Simulation summary

We ran rev-vdW-DF2 on hafnium zirconium tin sulfide (HfZrSnS6) in P3m1 and found that its enthalpy of formation is -1.05 eV/atom.

We ran PBE+U on Sr5Co2CrO10 in Cm and found that its enthalpy of formation is -2.50 eV/atom.

We ran r2SCAN meta-GGA on rutile SnO2 in P42/mnm (-0.75% biaxial strain in the (110) plane) and found that its reciprocal of the direction-averaged inverse hole effective mass is 1.412 mₑ, its E(ε) − E(0) is 2.674 meV atom⁻¹ and its mean in-plane normal stress in the tension-positive convention is -4.281 GPa.

When rock-salt GaAs is calculated with MS2, the density of states N(E) averaged over approximately EF ± 0.2 eV is 0.525 states/eV per atom and the mean magnitude of the group velocity on the Fermi surface is 9.903 10⁵ m/s.

When TiHf3CN3 in I4mm is calculated with r2SCAN meta-GGA, the density of states N(E) averaged over approximately EF ± 0.2 eV is 0.293 states/eV per atom.

We ran PET-OMat-S (machine-learned potential) on titanium tantalum silicide (TiTaSi2) in P4/mmm (remark: without LO-TO splitting) and found that its highest-frequency Γ mode without LO–TO splitting is 376 cm^-1.

When platinum ruthenium nickel silicide (PtRuNi2Si4) in Pm is calculated with DFT (PBEsol) (remark: doubtful: it includes the strain energy of another functional's geometry), the enthalpy of formation is -0.62 eV/atom.

When ordered Ge0.5Si0.5O2 in P21 (+1.6% biaxial strain in the (001) plane, other dimensions held) is calculated with HSE06@PBE, the calculated bandgap energy is 6.07 eV.

We ran DFT-LDA on a two-dimensional structure of lead oxide (PbO) and found that its calculated bandgap energy is 2.41 eV.

We ran PET-OMat-S (machine-learned potential) on calcite-type VBO3 and found that its elastic stiffness c44 is 68.49 GPa, its isotropic Poisson ratio (VRH) is 0.315, its aggregate compressional wave velocity VP is 8.681 km s⁻¹, its isotropic aggregate VS is 4.514 km s⁻¹ and its θD from elastic constants is 712.7 K.

We ran rev-vdW-DF2 on Pt2SnSb2Te6 in R3m (-3% biaxial strain in the (0001) plane) and found that its calculated bandgap energy is 0.00 eV.

When strontium tin lead oxide (Sr6SnPbO2) in Fm-3m is calculated with SevenNet-0 (machine-learned potential) (remark: without LO-TO splitting), the highest-frequency Γ mode without LO–TO splitting is 264 cm^-1.

We ran r2SCAN meta-GGA on ordered Li3OCl0.5Br0.5 in P4/mmm (remark: doubtful) and found that its average electron effective mass is 0.43 mₑ.

We ran SCAN on CsCl-type MgAu and found that its volume is 16.8 A^3/atom. In experiments on it, the volume is 17.48 Å³/atom (diffraction).

We ran PET-OMat-S+D3(BJ) (machine-learned potential) on β-tridymite SiO2 in P63/mmc (+2.4% biaxial strain in the (0001) plane, other dimensions held) and found that its E(ε) − E(0) is 20.54 meV atom⁻¹ and its mean in-plane normal stress in the tension-positive convention is 7.626 GPa.

We ran MACE-MPA-0 (machine-learned potential) on P2S5 in Fdd2 (remark: doubtful: it relaxed to a cell whose proportions differ from the given one's by over 8%) and found that its volume is 28.1 A^3/atom.